Computed values

Formula  Symmetry  System  Method  Work function [eV]  measured
(1 0 0) RuCuAl₄ surface  P4/nmm  10.3 Å thin film  WC  4.2  -
CdI2-type VTe₂  -  ultrathin sheet, 1-layer  LDA  4.8  VTe2 (P-3m1): work function 4.7 eV (film, 1 layer, (001) face, 300 K, synchrotron photoemission)